DFT results

Formula  Space group  Case  Theory  Remark  Result  measured
Fe5CoPd2Ni2  P4/mmm  -  PBEsol  -  V/N 11.8 Å3/atom  -
Sc3Ni4Zn2  C2/m  -  HSE06  -  ΔHf -0.43 eV atom⁻¹  -
A15 Nb3Si  Pm-3n  +1.2% biaxial strain in the (111) plane  LDA  -  V/N 16.1 Å3/atom  unstrained Nb3Si (Pm-3m): volume = 18.79 Å³/atom (diffraction)
Ag2Si3  P-3m1  on the lattice of Pt2Si3  AM05  -  density of states within about 0.2 eV of the Fermi energy 0.365 states/eV per atom  -
LuMn2B6  Immm  -  r2SCAN  -  calculated VBM–CBM gap 0.00 eV  -
Ca2Co2CuO5  Amm2  -  PBEsol  doubtful  density of states within about 0.2 eV of the Fermi energy 0.710 states/eV per atom; spin polarization P close to the Fermi level -57.61 %  -
mu-Mo6Co7  -  -  r2SCAN+rVV10  -  V/N 12.7 Å3/atom  volume = 12.90 Å³/atom (diffraction)
SiC  P3m1  +1.5% [11-20]/[0001] shear strain  GFN1-xTB (tight binding)  doubtful  CBM effective mass 0.60 m₀  unstrained SiC (alpha, wurtzite, P63mc): electron mass = 0.6 m_e (300 K)
LaVMnP2  I-4m2  -  rVV10  doubtful  V/N 17.8 Å3/atom  -
MgSn3PbSe5  Cm  -0.5% [001] uniaxial strain  HSE06  -  cell parameter a 13.99 Å; b-axis lattice constant 4.209 Å; unit cell dimension c 10.37 Å; mass density 6.140 g/cm³; average nearest-neighbor distance 2.837 Å; d_min(Mg–first shell) 2.746 Å  -
C16H4Cl4N4  P-1  biaxial ε∥ = +0.5%, (001) plane  HSE06+D3(BJ)  doubtful  directional harmonic mean hole mass ⟨1/mh*⟩⁻¹ 1.380 m₀  -
Cu2InBSe4  Aem2  -  WC  doubtful: it includes the strain energy of another functional's geometry  ΔHf -0.22 eV atom⁻¹  -
MnNi2Sb  P4/mmm  -  PBEsol  doubtful: it relaxed to a cell whose proportions differ from the given one's by over 8%  V/N 13.1 Å3/atom  MnNi2Sb (Fm-3m): volume = 13.50 Å³/atom (diffraction)
La2SiO5  C2/c  biaxially strained by +3% in the (001) plane, cell otherwise fixed  PBEsol  doubtful  directional harmonic mean hole mass ⟨1/mh*⟩⁻¹ 2.580 m₀  -
RhCo2Ni8  C2/m  biaxial ε∥ = -2.4%, (010) plane  MS-B86bl  -  net magnetization 0.90 Bohr magnetons per atom  -
FeS2I  C2/m  biaxial ε∥ = +3%, (001) plane  PBEsol  -  density of states within about 0.4 eV of the Fermi energy 0.852 states/eV per atom; maximum spin magnetic moment on a single atom 0.536 Bohr magnetons; average in-plane stress (σxx + σyy)/2 (tensile > 0) 4.538 GPa  -
VN  I41md  -  GAM  -  V/N 8.6 Å3/atom  VN (Fm-3m): volume = 8.82 Å³/atom (293 K, diffraction)
YSn3  Cmcm  at 2 GPa  HSE06  -  density of states within about 0.2 eV of the Fermi energy 0.313 states/eV per atom; VRH shear modulus G 41.14 GPa; Hill-averaged Young's modulus 103.5 GPa; polycrystalline Poisson's ratio ν (Hill average) 0.258; aggregate compressional wave velocity VP 4.187 km/s; polycrystalline transverse sound velocity 2.393 km/s  -
MnCdGe2As4  I-4  -  HSE06  -  net magnetization 0.62 Bohr magnetons per atom  -
CrAu2  I4/mmm  -  PBEsol  -  net magnetization 0.00 Bohr magnetons per atom  -
Co2O  Pnnm  -  r2SCAN  -  net magnetization 1.41 Bohr magnetons per atom  -
Rb2MgH4  I4/mmm  -  BEEF-vdW  -  ΔHf -0.25 eV atom⁻¹  -
Pd3Al5  Pmmm  -  HSE06  -  calculated VBM–CBM gap 0.00 eV  -
YLuGe2O7  C2  -  r2SCAN  -  calculated lowest direct bandgap 4.490 eV  -
In3GaN3Sb  Amm2  -  MACE-MPA-0 (machine-learned potential)  -  bulk modulus B0 78 GPa  -
BaPbTeO6  P312  -  r2SCAN+D3(BJ)  doubtful: it includes the strain energy of another functional's geometry  ΔHf -1.73 eV atom⁻¹  -
Ta2CrFeRu2  C2/m  -  r2SCAN  doubtful  d_min(Ta–first shell) 2.834 Å; longest Ta–X distance (X = first-shell neighbor) 3.084 Å  -
Ba2Sc2O5  Pbam  external pressure of 6 GPa  r2SCAN  -  V/N 14.9 Å3/atom  -
InSeCl7  P1  -  rev-vdW-DF2  -  V/N 28.3 Å3/atom  -
Hf3TeS5  P31m  -  HSE06+D3(BJ)  -  calculated lowest direct bandgap 1.991 eV  -
MnCo  Pm-3m  +3% [001] uniaxial strain  LDA  -  net magnetization 1.95 Bohr magnetons per atom  -
NbO  Pm-3m  -  rMGGAC  -  density of states within about 0.2 eV of the Fermi energy 0.339 states/eV per atom  -